Formula	Symmetry	Method	Volume [Å³ per atom]	measured
Sr-In compound Sr3In11	Immm	r2SCAN	28	volume 28.10 Å³/atom (170 K, diffraction)